Calculated properties

Crystal & Symmetry & Theory & Remark & Result & experiment \\
\hline
orthorhombic BaMnF4 (barium manganese tetrafluoride) & Cmc2_1, #36 & PBE0 & - & theoretical least direct gap 6.01 eV & - \\
trigonal Cu3Mg(OH)6Cl2 & P-3m1, #164 & PBE+D3 & in its own antiferromagnetic order & magnetic moment 0.00 μB/atom & - \\
post-perovskite calcium iridate & - & optB86b-vdW & - & formation energy -1.89 eV/atom & - \\
hexagonal Mn3Sn & P6_3/mmc, #194 & r2SCAN+rVV10 & - & spin moment of Mn 3.80 μB & ordered moment = 3 μB (hexagonal, AB-stacked breathing kagome, for Mn, neutron diffraction) \\